Calculations on anti-La2O3-type Mg3Sb2 with r2SCAN+rVV10 yield a volume of 25.9 Å³/atom. When Mg3Sb2 (P-3m1) is measured, the volume is 26.18 Å³/atom (diffraction). Calculations on Mg2Ti5ReN8 [Immm] with DFT-r2SCAN yield a volume of 9.5 Å³/atom. Calculations on Ba4Pd2HfO8 [Immm] with DFT-HSE06 yield a volume of 16.3 Å³/atom. Calculations on ReGe2 [Pnma] with DFT-r2SCAN yield a volume of 15.4 Å³/atom. Calculations on orthorhombic dysprosium aluminate with r2SCAN+rVV10 yield a volume of 10.1 Å³/atom. Calculations on PdAl2O4H [P63/mmc] with DFT-r2SCAN yield a volume of 9.0 Å³/atom. Calculations on Cr4GaB4 [Pmmn] with DFT-r2SCAN yield a volume of 8.9 Å³/atom. With DFT-r2SCAN, we obtain for LaMnHfTiO6 [P2/c] a volume of 12.2 Å³/atom. With DFT-r2SCAN, we obtain for AcCoC2 [Amm2] a volume of 14.7 Å³/atom. With r2SCAN+rVV10, we obtain for RbNaNi2Ir2AlSi3 [P4mm] a volume of 18.1 Å³/atom. With DFT-r2SCAN, we obtain for Sc2ZrW2ReOs2 [R-3m] a volume of 17.7 Å³/atom. With DFT-r2SCAN, we obtain for HfTaIr6 [Fm-3m] a volume of 15.0 Å³/atom.